3C-germanium carbide by DFT-r2SCAN => cell volume per atom 12 Å³ per atom
BaZnOS (barium zinc oxysulfide) [Cmcm] by DFT-r2SCAN => cell volume per atom 20 Å³ per atom [measured: volume 19.47 Å³/atom (240 K, diffraction)]
Lu<sub>6</sub>(BO<sub>3</sub>)<sub>4</sub>(CO<sub>3</sub>)<sub>2</sub>(C<sub>2</sub>O<sub>4</sub>) [C2/c] by DFT-r2SCAN => cell volume per atom 13 Å³ per atom
ZrV2O6Br2 [P-3m1] by DFT-r2SCAN => cell volume per atom 19 Å³ per atom
TcIrPt [Cmcm] by DFT-PBEsol => cell volume per atom 14 Å³ per atom
Lu2NBr2 [P-3m1] by rev-vdW-DF2 => cell volume per atom 21 Å³ per atom
Cu<sub>3</sub>Sb (tricopper antimonide) [I4/mmm] by DFT-r2SCAN => cell volume per atom 16 Å³ per atom
SrS<sub>4</sub>O<sub>13</sub> [P1] by DFT-r2SCAN => cell volume per atom 16 Å³ per atom